Computed values

1. ordered Sn0.5Ge0.5O2 (Cmmm), under biaxial strain of -2.4% in the (100) plane: r2SCAN volume 10.3 Å^3/atom
2. WReS2Se2 (P-6m2): r2SCAN+D3(BJ) volume 19.5 Å^3/atom
3. ZrTiVSe6 (Cm): HSE06+D3(BJ) volume 21.7 Å^3/atom
4. Ir7Hg (Fm-3m), under biaxial strain of -1.5% in the (111) plane: MS2 volume 14.3 Å^3/atom
5. MgHfPtZn (P42/mmc), under biaxial strain of +2.4% in the (001) plane: r2SCAN volume 17.2 Å^3/atom
6. Fe5Zn (Cmmm): r2SCAN volume 11.9 Å^3/atom
7. YIr2In (P63/mmc), +4.5% uniaxial strain along [1-100]: PBEsol volume 19.2 Å^3/atom
8. BaZnPb2 (I4/mmm), +1.5% uniaxial strain along [110]: SOGGA11 volume 30.7 Å^3/atom
9. MoSeTe (C2/m): optB88-vdW volume 23.9 Å^3/atom
10. NiTiSb2O8 (Cmmm): r2SCAN volume 11.0 Å^3/atom
11. PtSn4-type IrSn4, -1% [001] uniaxial strain: r2SCAN volume 23.1 Å^3/atom; vs lab value: unstrained IrSn4 (I41/acd): volume 22.66 Å³/atom (diffraction)
12. LaY3Ge2Mo2O16 (C2), +3% biaxial strain in the (010) plane: MACE-MPA-0 (machine-learned potential) volume 13.2 Å^3/atom